First-principles data

[MACE-MPA-0 (machine-learned potential)] Sb2RuFeO6 (space group Pmm2) (remark: without LO-TO splitting): top optical phonon = 680 cm-1
[MACE-MPA-0 (machine-learned potential)] NaLiMn2Te4 (space group Pm, No. 6) (remark: without LO-TO splitting): top optical phonon = 224 cm-1
[DFT (PBE)] rock-salt cesium bromide (space group Fm-3m, No. 225), biaxially strained by -4.5% in the (001) plane (remark: without LO-TO splitting): top optical phonon = 91 cm-1; vs measured: unstrained CsBr (Pm-3m): highest zone-centre phonon 76.39 cm⁻¹ (measured phonon dispersion)
[MACE-MPA-0 (machine-learned potential)] CoPd2Ni (space group Cm, No. 8) (remark: without LO-TO splitting): top optical phonon = 230 cm-1
[DFT (PBE)] GaS, sheet, +1.2% biaxial strain in its plane (remark: without LO-TO splitting): top optical phonon = 340 cm-1
[DFT (PBE)] Al2PAs (space group R3m), +1.5% uniaxial strain along [11-20] (remark: without LO-TO splitting): top optical phonon = 407 cm-1
[PET-OMat-S (machine-learned potential)] Ni3Ag3In2 (space group Pm, No. 6) (remark: without LO-TO splitting): top optical phonon = 200 cm-1
[PET-MAD-S 1.6 (machine-learned potential)] MgSnGe2N4 (space group Cm, No. 8) (remark: without LO-TO splitting): top optical phonon = 856 cm-1
[MACE-MPA-0 (machine-learned potential)] Sr2Ir2O5 (space group P4/mmm, No. 123) (remark: without LO-TO splitting): top optical phonon = 757 cm-1
[DFT (PBEsol)] L12 TaRh3 (remark: without LO-TO splitting): top optical phonon = 229 cm-1
[CHGNet 0.3.0+D3(BJ) (machine-learned potential)] Ca2ScSbO6 (space group I4/m, No. 87) (remark: without LO-TO splitting): top optical phonon = 794 cm-1
[DFT (PBE)] naquite (iron monosilicide) (remark: without LO-TO splitting): top optical phonon = 466 cm-1; vs measured: highest zone-centre phonon 436 cm⁻¹ (cubic B20, Raman scattering)
[MACE-MPA-0 (machine-learned potential)] ordered Nb0.5Ta0.5 (space group Pm-3m, No. 221) (remark: without LO-TO splitting): top optical phonon = 182 cm-1
[BKS (force field)] α-quartz SiO2 (space group P3221) (remark: without LO-TO splitting): top optical phonon = 1228 cm-1; vs measured: highest zone-centre phonon 1157 cm⁻¹ (1.5 K, infrared reflectivity fit)
[DFT (PBEsol)] B2 W0.5Mo0.5 (remark: without LO-TO splitting): top optical phonon = 189 cm-1
[r2SCAN meta-GGA] iron diboride (space group Pnma, No. 62), biaxially strained by -1% in the (010) plane (remark: without LO-TO splitting): top optical phonon = 951 cm-1
[DFT (PBE)] WNb2 (space group P-3m1, No. 164) (remark: without LO-TO splitting): top optical phonon = 212 cm-1
[DFT (PBEsol)] ordered Si0.5Ge0.5 (space group P3m1, No. 156), uniaxial [0001] strain of +2%, laterally clamped (remark: without LO-TO splitting): top optical phonon = 468 cm-1; vs measured: Si0.5Ge0.5 (diamond-type random alloy, Fd-3m): highest zone-centre phonon 490 cm⁻¹ (film, 300 K, Raman scattering)
[PBE+D3(BJ)] CaMgNH (space group I41md, No. 109) (remark: without LO-TO splitting): top optical phonon = 1098 cm-1
[DFT (PBEsol)] cubic sodium antimonide (remark: without LO-TO splitting): top optical phonon = 166 cm-1
[PET-OMat-S (machine-learned potential)] Hf2Zr3CN4 (space group I4mm, No. 107) (remark: without LO-TO splitting): top optical phonon = 563 cm-1
[GFN1-xTB (tight binding)] zinc-blende GaP (space group F-43m), -1% biaxial strain in the (110) plane (remark: without LO-TO splitting): top optical phonon = 312 cm-1; vs measured: unstrained GaP (zincblende, F-43m): highest zone-centre phonon 365 cm⁻¹ (quoted experimental phonon frequency)
[PBE+D3(BJ)] ordered In0.5Ga0.5S (space group P-6m2, No. 187), keeping the InGaSe2 lattice (remark: without LO-TO splitting): top optical phonon = 299 cm-1
[Tersoff (force field)] ordered Ge0.125Si0.875 (space group Cm, No. 8), 1.5 GPa (remark: without LO-TO splitting): top optical phonon = 541 cm-1
[DFT (PBEsol)] ordered Cd0.5Hg0.5Te (space group P-4m2, No. 115), uniaxial [100] strain of +2%, laterally clamped (remark: without LO-TO splitting): top optical phonon = 142 cm-1
[MACE-MPA-0 (machine-learned potential)] Ru4Ni4Ge3Si5 (space group Pm) (remark: without LO-TO splitting): top optical phonon = 368 cm-1
[DFT-LDA] VZn2Al (space group P4/mmm, No. 123), biaxially strained by -1% in the (100) plane (remark: without LO-TO splitting): top optical phonon = 360 cm-1
[r2SCAN meta-GGA] β-Ti3Au, biaxially strained by +1.6% in the (001) plane (remark: without LO-TO splitting): top optical phonon = 312 cm-1
[DFT (PBE)] cupric oxide (space group P42/mmc, No. 131), biaxially strained by -1.5% in the (001) plane (remark: without LO-TO splitting): top optical phonon = 515 cm-1; vs measured: unstrained CuO (monoclinic (tenorite), C2/c): highest zone-centre phonon 625 cm⁻¹ (powder, 300 K, Raman spectroscopy)
[MACE-MPA-0 (machine-learned potential)] Pb2SnSe3 (space group P-3m1, No. 164), 1 GPa (remark: without LO-TO splitting): top optical phonon = 164 cm-1
[MACE-MPA-0 (machine-learned potential)] Al7Ge2Si7 (space group P3m1, No. 156) (remark: without LO-TO splitting): top optical phonon = 415 cm-1
[PET-OMat-S (machine-learned potential)] Zr3Ge3N8 (space group R3, No. 146) (remark: without LO-TO splitting): top optical phonon = 792 cm-1